DFT results

Crystal & Symmetry & Case & Method & Remark & top zone-centre optical mode [cm-1] & expt. \\
\hline
BiSb$_7$ & #160 & - & r2SCAN+D3(BJ) & without LO-TO splitting & 157 & - \\
lead metastannate & #38 & (010) biaxial strain, ε = +0.75% & PET-MAD-S 1.6 (machine-learned potential) & without LO-TO splitting & 637 & - \\
CuPt-ordered Ga$_{0.5}$Al$_{0.5}$As & #160 & -1.5% axial strain in the [0001] direction & PBE & without LO-TO splitting & 357 & - \\
sodium iron arsenide & #129 & -2% axial strain in the [001] direction & PBE & doubtful; without LO-TO splitting & 297 & unstrained NaFeAs (P4/nmm): highest zone-centre phonon = 281 cm⁻¹ (single crystal, polarised Raman scattering) \\
Si7Ge4Sn3 & Cm & - & PET-OMat-S (machine-learned potential) & without LO-TO splitting & 459 & - \\
SnTiSe$_4$ & #156 & under uniaxial strain of +2.25% in the [0001] direction, other dimensions fixed & PET-MAD-S 1.6+D3(BJ) (machine-learned potential) & without LO-TO splitting & 299 & - \\
wurtzite Si$_{0.5}$Ge$_{0.5}$ & #186 & - & PBE & without LO-TO splitting & 396 & Si0.5Ge0.5 (diamond-type random alloy, Fd-3m): highest zone-centre phonon = 490 cm⁻¹ (film, 300 K, Raman scattering) \\
Hf$_2$PbBaO$_6$ & #123 & - & PBE & without LO-TO splitting & 732 & - \\